First-principles data

HfS2, sheet
functional: hybrid DFT (HSE06)
E_vac − E_CBM: 4.89 eV

hexagonal Sr-In-Bi compound SrInBi (No. 194)
functional: PET-OMAD-S (machine-learned potential)
frequency of the lowest Γ-point optical mode (negative values denote imaginary frequencies): -30.35 1/cm

iron dibromide, 2D slab, +3% equibiaxial in-plane strain
functional: DFT (LDA)
remark: without LO-TO splitting
highest phonon wavenumber at q = 0 (without LO–TO splitting): 234 1/cm

Ga3PAs2 (P3m1)
functional: DFT-PBE
Voigt–Reuss–Hill shear modulus: 43.87 GPa
modulus of elasticity (Hill average): 107.5 GPa
elastic tensor component C11: 130.9 GPa
elastic tensor component C12: 36.50 GPa
elastic tensor component C13: 28.41 GPa

tetragonal CuGaSi (copper gallium silicide) (No. 129)
functional: DFT (LDA)
ΔEf: 0.09 eV/atom

TiTaNbCo9 (P4mm), -2% biaxial strain in the (001) plane
functional: PW91
mean atomic volume: 11.5 Å³ per atom

ZrNbO4 (P-4m2)
functional: MACE-MPA-0 (machine-learned potential)
elastic tensor component C11: 314.8 GPa
elastic tensor component C12: 225.0 GPa
elastic tensor component C13: 83.54 GPa
elastic tensor component C33: 280.8 GPa
elastic tensor component C44: -36.11 GPa

trigonal yttrium monobromide (No. 164), constrained to the YI lattice
functional: LDA+SOC
calculated VBM–CBM gap: 0.00 eV

tetragonal KAlHf2O6 (potassium aluminum hafnium oxide) (No. 123)
functional: hybrid DFT (HSE06)
calculated minimum direct energy gap: 1.747 eV

HfTiSe10, sheet
functional: DFT-PBEsol
work function Φ: 4.71 eV

AlFe2B2 MAB phase, (100)-plane biaxial strain: +0.5%
functional: DFT-PBE
unit-cell edge length a: 2.906 Å
lattice constant b: 11.08 Å
length of lattice vector c: 2.867 Å
mass density: 5.769 g/cc
mean distance to the closest neighbouring atom: 2.013 Å
shortest Al nearest-neighbour distance: 2.285 Å
experiment: AlFe2B2 (Cmmm): a = 2.924, b = 11.033, c = 2.87 Å (polycrystal, on the paper's own axes)

P2Se3 (P21/c)
functional: LAK
calculated minimum direct energy gap: 2.111 eV